DFT results

strontium tin lead silicide Sr2SnPbSi [#6], -1.2% isotropic strain within the (010) plane / DFT (PBEsol) (remark: without LO-TO splitting) / top optical phonon: 290 cm-1
indium gallium aluminum telluride In2GaAlTe4 [#5] / DFT (LDA) (remark: without LO-TO splitting) / top optical phonon: 314 cm-1
RbKBr2F2 [Cmcm] / MS2 / theoretical band gap: 2.71 eV
niobium nickel silicide NbNiSi [#186] / PET-OMat-S (machine-learned potential) / elastic constant C44: 107.1 GPa / Poisson's ratio (Hill average): 0.301 / longitudinal speed of sound in a polycrystal: 6.560 km/s / transverse speed of sound in a polycrystal: 3.497 km/s / elastic Debye temperature: 482.7 K
AgHgPS4 [#7] / DFT (r2SCAN) / hole mass (harmonic mean over directions): 0.884 m_e
intermetallic Ba2ZnAl [#123] / DFT (r2SCAN) / resistivity times mean free path, ρλ (in the basal plane): 27.86 10⁻¹⁶ Ω m² / resistivity times mean free path, ρλ (along c): 14.53 10⁻¹⁶ Ω m²
Ti4Cr [I4/m] / hybrid DFT (HSE06) / volume: 16.1 Å³/atom
intermetallic MoPdGa [#187] / DFT (r2SCAN) / density of states within about 0.2 eV of the Fermi level: 1.192 states/eV per atom / mean Fermi velocity: 2.502 10⁵ m/s / Drude plasma energy (mean over directions): 4.660 eV / Drude plasma energy (in the basal plane): 4.542 eV / Drude plasma energy (along c): 4.889 eV / resistivity times mean free path, ρλ (mean over directions): 8.277 10⁻¹⁶ Ω m²
chalcopyrite CdGeP2 [I-42d], -1% biaxial strain in the (001) plane / PBE0 / theoretical band gap: 2.43 eV; vs experiment: unstrained CdGeP2 (I-42d): band gap 1.8 eV
barium magnesium germanide Ba2Mg3Ge [#166] / AM05 / volume: 29.1 Å³/atom
vanadium titanium carbide V4TiC4 [#87] / DFT (LDA) (remark: doubtful: it includes the strain energy of another functional's geometry) / energy of formation: -0.65 eV/atom
LuSbO4 [#15] / r²SCAN+D3(BJ)-ATM / mean electron mass: 0.36 m_e
intermetallic PdCuGa2 [#225] / DFT (PBEsol) (remark: without LO-TO splitting) / top optical phonon: 163 cm-1
intermetallic TaIn3 [#139] / hybrid DFT (HSE06) (remark: without LO-TO splitting) / top optical phonon: 166 cm-1
BaHfAs2O8 [#147] / DFT (r2SCAN) / volume: 15.5 Å³/atom
CsRbLi2Cl4 [Amm2] / DFT (r2SCAN) / highest zone-centre vibration of the computed cell: 369.9 cm⁻¹
silver manganese lead telluride Ag2MnPbTe4 [#121], in the Ag2HgPbTe4 lattice / SevenNet-l3i5 (machine-learned potential) (remark: without LO-TO splitting) / top optical phonon: 197 cm-1
Ag2CdGeSeTe3 [#8] / hybrid DFT (HSE06) / energy of formation: -0.30 eV/atom
Cu3Au-type TiPt3, pressurized to 4 GPa / hybrid DFT (HSE06) / volume: 14.7 Å³/atom; vs experiment: TiPt3 (Pm-3m) at ambient pressure: volume 14.80 Å³/atom (diffraction)
ZnCd3S2Te2 [#8] / DFT (r2SCAN) (remark: without LO-TO splitting) / top optical phonon: 296 cm-1
intermetallic LiZrIrNi [#216] / DFT (PBEsol) / theoretical band gap: 0.00 eV
GaAlSSe2 [#9], -4.5% isotropic strain within the (001) plane / hybrid DFT (HSE06) / theoretical smallest direct gap: 3.192 eV / energy relative to the unstrained cell: 28.32 meV/atom / mean in-plane stress, positive in tension: -4.709 GPa
nickel monosilicide [#129] / DFT (r2SCAN) / energy of formation: -0.41 eV/atom; vs experiment: NiSi (Pnma): formation enthalpy -89.6 kJ/mol, or -0.464 eV/atom (298 K)
vanadium molybdenum oxide V2MoO8 [#35] / DFT (r2SCAN) / lowest optical phonon at the zone centre (negative if imaginary): -134.3 cm⁻¹ / mean electronic relative permittivity: 5.645 / long-wavelength refractive index (mean over directions): 2.376
CaCdSi2N4 [#82] / hybrid DFT (HSE06) / theoretical smallest direct gap: 4.024 eV
alpha-Bi2SeO5, +4.5% isotropic strain within the (001) plane / rVV10 / energy relative to the unstrained cell: 15.03 meV/atom / mean in-plane stress, positive in tension: 2.823 GPa
tungsten aluminum oxide WAlO4 [#65], +3.6% isotropic strain within the (010) plane / DFT (PBEsol) / density of states within about 0.2 eV of the Fermi level: 0.233 states/eV per atom / energy relative to the unstrained cell: 43.33 meV/atom / mean in-plane stress, positive in tension: 17.93 GPa
molybdenum aluminum gallium antimonide Mo3Al2GaSb3 [#42] / SG4 / energy of formation: -0.20 eV/atom
Mg2Cd3S4Se [#44] / WC / theoretical smallest direct gap: 1.673 eV
intermetallic NiIn2 [#140] / PET-OMat-S (machine-learned potential) / elastic constant C44: 21.45 GPa / Poisson's ratio (Hill average): 0.335 / longitudinal speed of sound in a polycrystal: 3.192 km/s / transverse speed of sound in a polycrystal: 1.590 km/s / elastic Debye temperature: 198.9 K
scandium aluminum nitride Sc2AlN3 [#164], -0.5% isotropic strain within the (0001) plane / SCAN / theoretical smallest direct gap: 2.249 eV
AgCu2Br4 [I-4] / PET-OMat-S (machine-learned potential) / bulk modulus: 14 GPa